Computed values

Task: estimate the GGA-PBE result for CaCuOS (Cmcm, #63).
Answer: average volume per atom 15.6 Å3/atom

Q: What does r²SCAN give for cubic GaP?
A: The average volume per atom is 20.2 Å3/atom.
When it is measured, the volume is 20.24 Å³/atom (diffraction).

Q: What does PET-MAD-S 1.6 (machine-learned potential) give for Rb4PtPdC4 (P-3m1) (-3% biaxial strain in the (0001) plane)?
A: The average volume per atom is 24.5 Å3/atom.

Q: What does rigid-ion Morse (force field) give for MgZn3O4 (Amm2, #38) ([001] axis strained uniaxially by +0.75%)?
A: The average volume per atom is 12.3 Å3/atom.

Q: What does PBE+D3(BJ) give for Pt2V2S7Te (P3m1)?
A: The average volume per atom is 17.6 Å3/atom.

Q: What does GGA-PBE give for γ-Sn3N4?
A: The average volume per atom is 13.6 Å3/atom.

Q: What does GGA-PBEsol give for Ge3Si2C3 (Pm, #6) ((100) plane strained biaxially by +0.8%)?
A: The average volume per atom is 13.9 Å3/atom.

Task: estimate the GGA-PBEsol result for Bi2InGaO6 (P-3m1, #164).
Answer: average volume per atom 14.8 Å3/atom

Q: What does PBE+D3(BJ) give for Ba3NP (Pm-3m, #221)?
A: The average volume per atom is 31.8 Å3/atom.

Task: estimate the GFN1-xTB (tight binding) result for BP (P-6m2, #187).
Answer: average volume per atom 15.9 Å3/atom
Experimentally, BP (F-43m) has a volume of 11.77 Å³/atom (diffraction).

Task: estimate the GGA-PBE result for Li2PtSb (F-43m).
Answer: average volume per atom 16.1 Å3/atom

Q: What does PBE+U give for Eu2BN2F (Pnma, #62)?
A: The average volume per atom is 17.5 Å3/atom.